Simulation summary

crystal  symmetry  method  computed band gap [eV]  observed
SnNbO3F  Cc  HSE06  3.3  -
BaAl2O3(TeO3)  P-1  r2SCAN  2.8  -
C15 CeOs2  -  r2SCAN  0.0  band gap 0 eV (C15 (MgCu2 type), a metal, no gap)
SnSb2Se3S  Pnma  r²SCAN+rVV10  0.9  -
TiNbMn2  Fm-3m  r2SCAN  0.0  -
Li2Y2FeS5  Cm  r2SCAN  0.4  -
Na7LiCd4SnGe3S16  P1  HSE06  3.4  -
As2Te3  R3c  HSE06  1.6  As2Te3 (amorphous): optical gap 0.82 eV (298 K, Tauc gap)
TaNb3Be4B4  Pmm2  HSE06  0.0  -
CsCl-type rubidium bromide  Pm-3m  HSE06  5.4  RbBr (Fm-3m): band gap 7.2 eV
Mn3IrCu3Te  C2/m  r2SCAN  0.0  -
Ba2Si(BF4)2F6  P-1  r2SCAN  9.0  -